Simulation summary

Crystal; Space group; System; Theory; Remark; Result; measured
BaAl2Ti2O8; P-3; -; SevenNet-l3i5 (machine-learned potential); -; bulk modulus 66 GPa; -
In6GaSb7; P1; -; GGA-PBEsol; -; "lattice constant a 4.574 Å; lattice constant b 10.21 Å; lattice constant c 11.19 Å"; -
Mg2AuAg (110); Fm-3m; film 13.8 angstroms in thickness; r²SCAN+SOC; -; density of states within about 0.2 eV of the Fermi level 0.327 states/eV per atom; -
Nb2Ru3Ni3Al4; P1; neutral Ru-on-Ni antisite (site 2 of 3), 36-atom cell; r²SCAN; -; largest shift of a host atom 0.085 Å; -
Mg3Au2InGe3; Cm; -; MACE-MPA-0 (machine-learned potential); -; bulk modulus 57 GPa; -
V6WGe; Pm-3; neutral vanadium-on-germanium antisite defect, 32-atom host supercell; r²SCAN; -; "mean outward shift of the defect site's first shell of neighbours -0.004 Å; largest shift of a host atom 0.017 Å"; -
Cu3NiAl6; Amm2; -; r²SCAN; -; "density 5.075 g/cm³; mean distance to the nearest neighbour 2.560 Å; lattice constant a 3.886 Å; lattice constant b 3.888 Å; lattice constant c 17.81 Å; mean distance from Ni to its 8 nearest neighbours 2.540 Å"; -
MgGa2Te4; I-42m; -; optB86b-vdW; doubtful: it includes the strain energy of another functional's geometry; formation energy -0.44 eV/atom; -
K2NiF4-type Ca2SiO4; I4/mmm; Ru substituting for Si, 1 in 5; r²SCAN+rVV10; -; substitution energy 6.47 eV; -
L21 HfNi2Al (110); -; film 6.4 angstroms in thickness; TM; -; work function 4.05 eV; -
LaNi6Ge4; P-6m2; zinc at the germanium position (9-fold site), 1 in every 12 substituted; HSE; -; density of states within about 0.4 eV of the Fermi level 0.413 states/eV per atom; -
triclinic cupric tungstate; -; niobium at the tungsten position, 1 in every 4 substituted; r²SCAN; "not the ground state; doubtful: two programs disagree under PBEsol"; substitution energy -0.25 eV; -
Ba2AuSb; Fm-3m; (110) surface, 14.3 Å film; HISS; -; electron affinity 2.42 eV; -
GaAl2PSb2; Imm2; -; GGA-PBEsol; -; "hole mass (harmonic mean over directions) 0.158 m_e; shear modulus (Hill average) 33.98 GPa; Young's modulus (Hill average) 85.97 GPa; Poisson's ratio (Hill average) 0.265; Vickers hardness (empirical estimate) 5.131 GPa"; -
Sb2OS2 (antimony oxysulfide); Cmc21; -; WC; doubtful: it relaxed to a cell whose proportions differ from the given one's by over 8%; volume 20.9 Å³/atom; Sb2OS2 (P-1): volume = 22.01 Å³/atom (diffraction)
CaCrF5; C2/m; iron at the chromium position (site 1 of 2), 1 in every 4 substituted; WC; doubtful: it includes the strain energy of another functional's geometry; substitution energy 1.89 eV; -